Simulation summary

crystal, symmetry, case, functional, remark, result, expt.
hexagonal SrIn₂As₂, P6₃/mmc, -1.2% uniaxial strain along [11-20], r²SCAN, without LO-TO splitting, highest zone-center phonon 211 cm-1, -
paraelectric antimony sulfide iodide, Pnma, "+2.4% uniaxial strain along [010], other dimensions held", r2SCAN+rVV10, -, calculated smallest direct gap 1.948 eV, "unstrained SbSI (paraelectric, Pnma): smallest direct gap 1.88 eV (along c, 298 K, E parallel to c, absorption edge)"
cubic zirconium mononitride, Fm3̄m, at 9 GPa, PET-OMAD-S (machine-learned potential), -, volume 11.4 Å³/atom, ZrN (Fm-3m) at ambient pressure: volume 11.99 Å³/atom (diffraction)
rhombohedral SnPbSeTe, R3m, -2.4% uniaxial strain along [0001], rev-vdW-DF2, -, volume 30.6 Å³/atom, -